Computed values

r²SCAN+D4 run on LiPH2Se2 (space group C2/m) finished: average volume per atom = 18.4 A^3/atom
DFT-r2SCAN run on calcium orthovanadate (Ca3V2O8) (space group R-3m) finished: average volume per atom = 13.9 A^3/atom
DFT-r2SCAN run on Chevrel-phase YbMo6S8 finished: average volume per atom = 18.4 A^3/atom; vs observed: volume = 18.36 Å³/atom (diffraction)
DFT-r2SCAN run on GdFe2SiC (space group Cmcm) finished: average volume per atom = 13.8 A^3/atom
r²SCAN+rVV10 run on Sc2GeTe4 (space group Imma) finished: average volume per atom = 29.1 A^3/atom
r²SCAN+rVV10 run on Cu2InAlS4 (space group I-4) finished: average volume per atom = 19.5 A^3/atom
r²SCANh run on Rb16Li7AgAl8H48 (space group C2/m) finished: average volume per atom = 14.7 A^3/atom
DFT-r2SCAN run on Mg2NbN3 (space group Cmc21) finished: average volume per atom = 13.2 A^3/atom
DFT-r2SCAN run on calcium magnesium tungstate (Ca2MgWO6) (space group P21/c) finished: average volume per atom = 11.6 A^3/atom; vs observed: volume = 11.60 Å³/atom (293 K, diffraction)
DFT-r2SCAN run on U3Ni4Si4 (space group Immm) finished: average volume per atom = 16.6 A^3/atom
DFT-r2SCAN run on Na2MgTe2 (space group Ibam) finished: average volume per atom = 31.2 A^3/atom
r²SCAN+rVV10 run on Cd3Se2S (space group Cc) finished: average volume per atom = 27.2 A^3/atom
r²SCAN+rVV10 run on K2Re3S6 (space group C2/c) finished: average volume per atom = 21.4 A^3/atom; vs observed: volume = 21.43 Å³/atom (diffraction)
r²SCANh run on Ag8Zn3Sc4VF28 (space group P-1) finished: average volume per atom = 13.9 A^3/atom
r²SCAN+rVV10 run on BaGa2Se4 (space group Fddd) finished: average volume per atom = 28.6 A^3/atom
DFT-r2SCAN run on ScAsS (space group P4/nmm) finished: average volume per atom = 18.2 A^3/atom
DFT-r2SCAN run on orthorhombic MnP (space group Pnma) finished: average volume per atom = 12.3 A^3/atom; vs observed: volume = 12.34 Å³/atom (diffraction)
DFT-r2SCAN run on ScPt12B6 (space group Cmc21) finished: average volume per atom = 13.6 A^3/atom
r²SCAN+U run on Ni2FeSbO6 (space group R3) finished: average volume per atom = 10.5 A^3/atom
r²SCAN+rVV10 run on Ni6Zn2B (space group Fm-3m) finished: average volume per atom = 10.6 A^3/atom
DFT-r2SCAN run on VCo (space group Pm-3m) finished: average volume per atom = 12.1 A^3/atom
DFT-r2SCAN run on La2Zn5Sn (space group Cmcm) finished: average volume per atom = 21.6 A^3/atom; vs observed: volume = 21.76 Å³/atom (200 K, diffraction)
DFT-r2SCAN run on Cd2GeS4 (space group I-4) finished: average volume per atom = 23.9 A^3/atom
DFT-r2SCAN run on CoIr (space group P-6m2) finished: average volume per atom = 12.9 A^3/atom
r²SCAN+rVV10 run on Sc3C2 (space group R-3m) finished: average volume per atom = 16.7 A^3/atom
DFT-r2SCAN run on Ho3IrGe3 (space group C2/m) finished: average volume per atom = 20.8 A^3/atom
DFT-r2SCAN run on Sc4HfSiN4 (space group R-3m) finished: average volume per atom = 12.8 A^3/atom
DFT-r2SCAN run on YNi4In6 (space group P-6m2) finished: average volume per atom = 18.3 A^3/atom
DFT-r2SCAN run on Lu16V15O60(PO4) (space group I-4m2) finished: average volume per atom = 12.7 A^3/atom
r²SCAN+rVV10 run on 3R-niobium diselenide, without spin polarization finished: average volume per atom = 22.2 A^3/atom; vs observed: NbSe2 (R3m): volume = 21.62 Å³/atom (diffraction)
DFT-r2SCAN run on CaTa11N12 (space group R32) finished: average volume per atom = 11.0 A^3/atom
DFT-r2SCAN run on La5Ir2 (space group C2/c) finished: average volume per atom = 30.6 A^3/atom